First-principles data

| compound | space group | system | functional | remark | result | experiment |
|---|---|---|---|---|---|---|
| ZrHf2CN2 | #44 | neutral hafnium vacancy (site 1 of 2), 30-atom cell, from the pure elements | AM05 | doubtful: it includes the strain energy of another functional's geometry | formation energy 4.74 eV | - |
| NiCo4Si10 | #2 | neutral silicon vacancy (site 5 of 5), 30-atom cell | GGA-PBE | - | N(E) within ~0.4 eV of EF 0.341 states/eV per atom | - |
| AlAgRbKF6 | #216 | - | GGA-PBEsol | - | CBM effective mass 0.53 m₀ | - |
| SnSi2Ge3 | #119 | (100) surface, 6.1 Å film, hydrogen-capped | GGA-PBEsol | - | film thickness t between the outermost non-hydrogen atom centers 4.139 Å; minimum pair distance r_min (H atoms omitted) 2.384 Å | - |
| Co4ZrCaSi4 | #12 | neutral silicon on the cobalt site (site 1 of 2), 30-atom cell | r²SCAN | - | N(E) within ~0.4 eV of EF 0.500 states/eV per atom | - |
| ordered ZnS0.5Se0.5 | #115 | neutral selenium vacancy, under +3% of biaxial strain in the (001) plane, 32-atom cell, from the pure elements | LDA | doubtful: it includes the strain energy of another functional's geometry | formation energy 4.19 eV | - |
| Ba2PCl | #166 | - | r²SCAN | - | unit-cell edge length a 4.660 Å; unit-cell parameter c 22.64 Å; density 3.989 g/cc; nearest-neighbor distance averaged over all atoms 3.234 Å; separation of the closest pair of atoms 3.177 Å | a = 4.631, c = 22.71 Å (diffraction), density = 4.01 g/cm³ (anti-α-NaFeO2 type) |
| CoCu4 | C2/m | - | MACE-MPA-0 (machine-learned potential) | - | lowest optical phonon frequency at Γ (imaginary shown as negative) 118.4 cm^-1 | - |
| ordered Cd0.5Zn0.5Te | #156 | (11-20) surface, 9.0 Å film | HSE | - | calculated direct band gap 2.520 eV | - |
| Pd3Mg2O8 | #186 | substitutional copper on the palladium site, 1 in 6 | GGA-PBEsol | - | unit-cell edge length a 6.058 Å; unit-cell parameter c 9.003 Å; avg. dopant–NN distance (6 neighbors) 1.995 Å; ΔV/V (per-atom volumes) -1.102 % | - |
| SnSi4C5 | R3m | neutral Sn vacancy, 40-atom cell | GGA-PBEsol | - | mean outward displacement of first-shell atoms from the defect site -0.032 Å; maximum change in position of a host atom 0.161 Å | - |
| hcp Cu | P63/mmc | (11-20) surface, 5.1 Å film | EAM (force field) | - | surface energy 2.11 J m-2 | Cu (Fm-3m): mean surface energy = 1.7 J/m² (approximate, solid-vapour) |
| RhSi | - | (010) film, about 9 Å thick, with Ir for the outermost Rh | GGA-PBE | - | electron work function 4.71 eV | - |
| TiMoSi2 | P21/m | (110) surface, 9.2 Å film | GGA-PBEsol | - | nearest-neighbor distance averaged over all atoms 2.452 Å; slab thickness between the outermost nuclei 7.727 Å; separation of the closest pair of atoms 2.371 Å | - |
| rock-salt MgS | Fm-3m | - | GGA-PBE | - | calculated band-gap energy 2.75 eV | - |
| PdTiSi2 | #26 | - | PET-OMat-S (machine-learned potential) | - | volume 15.0 Å3/atom | - |
| ordered AlAs0.5Sb0.5 | #160 | (11-20) surface, 8.4 Å film | SevenNet-0 (machine-learned potential) | - | surface energy 0.45 J m-2 | - |
| WTe2 | #31 | - | PW91 | - | N(E) within ~0.4 eV of EF 0.285 states/eV per atom | - |
| Cd2Pb3S3Te2 | #160 | (11-20) surface, 4.2 Å film | GGA-PBEsol | - | electron affinity (EA) 3.25 eV | - |
| TiHf2S6 | #12 | 2D slab, 2 layers | LDA | doubtful: the cells may differ in a second way, such as a distortion that only some of them made, so their differences needn't come from the stated change | CBM effective mass 0.48 m₀ | - |
| tetragonal PbTiO3 | P4mm | Ga substituting for Pb, 25% Ga | r²SCAN | - | total magnetic moment per cell 1 Bohr magnetons; largest local magnetic moment (spin contribution) 0.328 Bohr magnetons | - |
| monoclinic HfO2 | #14 | (010) surface, 10.3 Å film | GGA-PBE | - | ionization energy 3.61 eV | - |
| AgSbSeTe | #156 | (11-20) surface, 4.2 Å film | HSE06@PBE | - | calculated direct band gap 2.384 eV | - |
| hexagonal In2ZnS4 | #186 | - | PBE+D3(BJ) | - | calculated band-gap energy 0.26 eV | band gap = 2.5 eV (hexagonal, powder, 300 K, UV-Vis diffuse reflectance) |
| MgHgZnTe3 | P3m1 | (11-20) surface, 9.0 Å film | HSE06@PBE | - | ionization energy 5.75 eV | - |
| ThCr2Si2-type Pd2LaAs2 | - | - | RPBE | - | N(E) within ~0.2 eV of EF 0.306 states/eV per atom | - |
| As3P | R-3m | - | PBE+D3(BJ) | - | calculated band-gap energy 0.00 eV | - |
| ordered Mg0.5Zn0.5O | #156 | substitutional nitrogen on the oxygen site (site 5 of 6), 1 in 18 | GGA-PBEsol | - | total magnetic moment per cell 0.963 Bohr magnetons; largest local magnetic moment (spin contribution) 0.496 Bohr magnetons | - |
| B2 AlNi | #221 | (110) surface, 8.2 Å film | LDA | - | N(E) within ~0.2 eV of EF 0.536 states/eV per atom | - |
| Al2Cu | - | (110) film, about 12 Å thick, with In for the outermost Al | GGA-PBE | - | electron work function 4.19 eV | - |
| Mg10CdPb | P-62m | (10-10) surface, 14.3 Å film | MACE-MPA-0 (machine-learned potential) | - | surface energy 0.65 J m-2 | - |
| ZnSiCS | #160 | 2D slab, 5 layers | PBE+D3(BJ) | - | nearest-neighbor distance averaged over all atoms 1.954 Å; vertical height h between the lowest and highest atoms 26.77 Å; mean layer spacing 5.898 Å | - |